At the r2SCAN+rVV10 level, cesium trifluoride (CsF3) [R-3m] shows an atomic volume of 18.5 Å3/atom.
According to DFT (PBE), Ba2InSbO6 [Fm-3m] has an atomic volume of 14.7 Å3/atom.
At the r2SCAN+rVV10 level, gamma-cesium lead triiodide [Pnma] shows an atomic volume of 46.7 Å3/atom. Measurements on it find a volume of 44.39 Å³/atom (293 K, diffraction).
According to DFT (r2SCAN), CsAcMgPoTe2 [Cmcm] has an atomic volume of 44.7 Å3/atom.
According to DFT (PBE), CaMnP2 [I-42d] has an atomic volume of 20.8 Å3/atom.
At the DFT (PBE) level, Ni3Zn [Pm-3m] shows an atomic volume of 11.5 Å3/atom.
According to DFT (r2SCAN), Sr2Sn [Pnma] has an atomic volume of 38.3 Å3/atom. In experiments on Sr2Sn (Pnma), the volume is 37.95 Å³/atom (diffraction).
At the r2SCAN+U level, KInTi2O6 [Pmc21] shows an atomic volume of 11.3 Å3/atom.
According to DFT (PBE), Ta3W4Al [Imm2] has an atomic volume of 16.8 Å3/atom.
According to r2SCAN+rVV10, TaWTe4 [Pmn21] has an atomic volume of 26.1 Å3/atom.
At the r2SCAN+rVV10 level, Cs5NaSe3 [Amm2] shows an atomic volume of 38.9 Å3/atom.
At the DFT (r2SCAN) level, RbRu2O5F [I-4m2] shows an atomic volume of 14.5 Å3/atom.
According to DFT (r2SCAN), two-layer pseudowollastonite (calcium metasilicate) has an atomic volume of 13.2 Å3/atom. In the lab, CaSiO3 (C2/c) shows a volume of 13.27 Å³/atom (diffraction).
According to r2SCAN+rVV10, FrCaI3 [Pnma] has an atomic volume of 45.4 Å3/atom.
According to r2SCAN+rVV10, mercury(I) bromide (HgBr) [I4/mmm] has an atomic volume of 29.9 Å3/atom. As measured, it has a volume of 30.00 Å³/atom (diffraction).
At the DFT (PBE) level, infinite-layer SrFeO2 [P4/mmm] shows an atomic volume of 13.4 Å3/atom. In the lab, it shows a volume of 13.84 Å³/atom (diffraction).
At the r2SCAN+rVV10 level, RbFe2P2 [I4/mmm] shows an atomic volume of 20.2 Å3/atom.
At the r2SCAN+U level, Cd3Cr2O6 [C2/m] shows an atomic volume of 12.4 Å3/atom.
At the DFT (r2SCAN) level, CaCu4P2 [P42/mnm] shows an atomic volume of 14.2 Å3/atom.
According to DFT (r2SCAN), Ta2Os2Ga [R-3m] has an atomic volume of 15.6 Å3/atom.
At the DFT (r2SCAN) level, alpha-zinc orthophosphate shows an atomic volume of 12.9 Å3/atom. In experiments on Zn3(PO4)2 (C2/c), the volume is 12.80 Å³/atom (diffraction).
At the DFT (r2SCAN) level, GdCuGe [P63/mmc] shows an atomic volume of 19.6 Å3/atom.
According to DFT (PBE), CsMnF4 [P4/mbm] has an atomic volume of 18.0 Å3/atom. As measured, CsMnF4 (P4/nmm) has a volume of 16.66 Å³/atom (diffraction).
At the DFT (PBE) level, BaZnS2 [Pnma] shows an atomic volume of 25.3 Å3/atom.
At the DFT (PBE) level, SrCaO2 [R-3m] (no spin) shows an atomic volume of 15.8 Å3/atom.
At the DFT (r2SCAN) level, Ba2FeMoO6 [P-6m2] shows an atomic volume of 14.1 Å3/atom. As measured, Ba2FeMoO6 (Fm-3m) has a volume of 13.13 Å³/atom (diffraction).
At the r2SCAN+rVV10 level, CsHg4Cl5 [I4mm] shows an atomic volume of 31.0 Å3/atom.
According to DFT (r2SCAN), SrCe4O9 [I-4] has an atomic volume of 14.8 Å3/atom.
At the r2SCAN+D3 level, GdSI [P21/c] shows an atomic volume of 28.6 Å3/atom.
According to DFT (r2SCAN), TlPtF3 [Pm-3m] has an atomic volume of 16.6 Å3/atom.
At the DFT (PBE) level, CeCuAl [P-62m] shows an atomic volume of 19.9 Å3/atom.
At the DFT (r2SCAN) level, Rh2MoO6 [P2] shows an atomic volume of 10.5 Å3/atom. In experiments on Rh2MoO6 (P42/mnm), the volume is 10.68 Å³/atom (diffraction).